DFT results

With PET-OMAD-S (machine-learned potential), we obtain for Nb₂PdSi₂ [Immm] a G_Hill of 87.96 GPa, a Young's modulus (Voigt–Reuss–Hill average) of 227.2 GPa, an isotropic Poisson ratio (VRH) of 0.291, a polycrystalline P-wave velocity of 6.232 km s⁻¹, a transverse sound velocity v_t of the polycrystalline aggregate of 3.382 km s⁻¹ and an elastic Debye temperature θ_D of 455.1 K.
With PET-OMAD-S (machine-learned potential), we obtain for Al4SiC4 [P63mc] (+1.5% biaxial strain in the (0001) plane, other dimensions held) an elastic strain energy of 7.132 meV/atom and an average in-plane stress (tensile positive) of 6.575 GPa.
With HSE, we obtain for MnRh₂Ga [Fm3̄m] (+1.5% uniaxial strain along [001]) a calculated bandgap energy of 0.0 eV.
Calculations on MgSeO₄ [I4̄] with HSE yield a calculated bandgap energy of 6.3 eV.
With SevenNet-0 (machine-learned potential), we obtain for NaRhS₂ [P3̄m1] (+2% uniaxial strain along [11-20], other dimensions held) an elastic strain energy of 2.491 meV/atom and a σ (uniaxial, tension positive) of 2.159 GPa.
With GGA-PBEsol, we obtain for GdY₅Ag₄Al₂ [I4/mmm] an average volume per atom of 23 Å^3/atom.
With PET-OMat-S (machine-learned potential), we obtain for LaIn2BiTeS3 [Pm] an average volume per atom of 31 Å^3/atom.
With r²SCAN+D3(BJ)-ATM, we obtain for NaAlP₂S₆ [C2] a calculated bandgap energy of 3.1 eV.
With DFT-LDA, we obtain for Zr4V3CrGe4 [C2/m] (at 15 GPa) a D(E) averaged from about 0.4 eV below to about 0.4 eV above E_F of 0.491 states/eV per atom.
Calculations on H₅NCl₂ [Imm2] (at 8 GPa) with HSE06+D3 yield a wavenumber of the lowest-lying optical phonon at the Brillouin zone centre (negative if imaginary) of 144.6 cm⁻¹.
Calculations on InGaTe₃ [Cmc2₁] with r²SCAN+D3(BJ) yield a wavenumber of the lowest-lying optical phonon at the Brillouin zone centre (negative if imaginary) of 24.31 cm⁻¹.
Calculations on Ru₂Pd₄NiPtGe₄ [I4̄2m] with GGA-PBEsol yield a transverse sound velocity v_t of the polycrystalline aggregate of 1.752 km s⁻¹ and an elastic Debye temperature θ_D of 241.0 K.
With GGA-PBEsol, we obtain for Ge₄TeSe₃ [R3m] a density of 5.833 g cm⁻³, an average distance from each atom to its closest neighbor of 2.667 Å, a lattice parameter a of 7.977 Å, a unit-cell edge length c of 10.15 Å, an average distance between Te and its 6 nearest neighbours of 2.871 Å and an average distance between Se and its 6 nearest neighbours of 2.867 Å.
When PtS (P42/mmc) is measured, the volume is 18.36 Å³/atom (diffraction). With rVV10, we obtain for PtS [P42/mmc] an average volume per atom of 19 Å^3/atom.
With GGA-PBEsol, we obtain for Cs₄Au₄Se₂TeS [Imm2] (on the lattice of Rb4Au4Se2TeS) (remark: without LO-TO splitting) a highest optical phonon frequency at Γ of 337 cm⁻¹.
With DFT-LDA, we obtain for Ag₂CdSiSeTe₃ [Cm] (-3.6% biaxial strain in the (100) plane) an elastic strain energy of 17.88 meV/atom and an average in-plane stress (tensile positive) of -2.645 GPa.
Calculations on CaZnAl₆ [P4/mmm] with HSE yield a formation energy from the elements of -0.1 eV per atom.
Calculations on PtVTe₃S [P3m1] with HSE06+D3(BJ) yield a calculated bandgap energy of 0.0 eV.
With rVV10, we obtain for Zr₂SSeTe₂ [P3m1] (-0.5% uniaxial strain along [11-20]) a wavenumber of the lowest-lying optical phonon at the Brillouin zone centre (negative if imaginary) of 23.84 cm⁻¹.
Calculations on ZrWS₄ [Cm] with HSE06+D3(BJ) (remark: without LO-TO splitting) yield a highest optical phonon frequency at Γ of 419 cm⁻¹.
With r²SCAN+rVV10, we obtain for Sn₃Ge₂Te₁₀ [P3̄m1] (remark: doubtful: it relaxed to a cell whose proportions differ from the given one's by over 8%; without LO-TO splitting) a highest optical phonon frequency at Γ of 184 cm⁻¹.
With PET-OMAD-S (machine-learned potential), we obtain for Ti₂TaSb [P4/mmm] an elastic stiffness constant C44 of 58.93 GPa, an isotropic Poisson ratio (VRH) of 0.326, a polycrystalline P-wave velocity of 4.583 km s⁻¹, a transverse sound velocity v_t of the polycrystalline aggregate of 2.328 km s⁻¹ and an elastic Debye temperature θ_D of 298.4 K.
With SevenNet-0 (machine-learned potential), we obtain for Cu5Si [Cmmm] a wavenumber of the lowest-lying optical phonon at the Brillouin zone centre (negative if imaginary) of 111.5 cm⁻¹.
With HSE, we obtain for KLiTlTaSe₄ [I222] a formation energy from the elements of -1.0 eV per atom.
With PET-OMat-S+D3(BJ) (machine-learned potential), we obtain for K3Cu3P2 [R-3m] a wavenumber of the lowest-lying optical phonon at the Brillouin zone centre (negative if imaginary) of 88.69 cm⁻¹.
With r²SCAN+SOC, we obtain for MgHg₃S₂Se₂ [R3̄m] a D(E) averaged from about 0.2 eV below to about 0.2 eV above E_F of 0.389 states/eV per atom.
With r²SCAN, we obtain for TlHfS2Cl [P21/m] (-1.5% uniaxial strain along [010]) a lattice parameter a of 8.464 Å, a cell length b of 3.643 Å, a unit-cell edge length c of 8.890 Å, a density of 6.057 g cm⁻³, an average distance from each atom to its closest neighbor of 2.630 Å and a shortest S–neighbor distance in the first coordination shell of 2.497 Å.
Calculations on PTeSe [C2/m] with r²SCAN yield a density of 5.002 g cm⁻³, an average distance from each atom to its closest neighbor of 2.422 Å, a lattice parameter a of 13.69 Å, a cell length b of 3.862 Å, a unit-cell edge length c of 6.498 Å and a conventional unit cell angle β of 113.4 °.
With HSEsol, we obtain for InBi [P4/nmm] (+2.25% shear strain between [100] and [001]) a wavenumber of the lowest-lying optical phonon at the Brillouin zone centre (negative if imaginary) of 42.84 cm⁻¹.
With HISS+SOC, we obtain for BaZrPt [P4/nmm] an average volume per atom of 29 Å^3/atom.
Calculations on La₆Cu₃Ni [Amm2] (-0.5% uniaxial strain along [010]) with r²SCAN (remark: without LO-TO splitting) yield a highest optical phonon frequency at Γ of 121 cm⁻¹.
Calculations on BaO₄IBr [Aea2] with r²SCAN yield an average volume per atom of 20 Å^3/atom.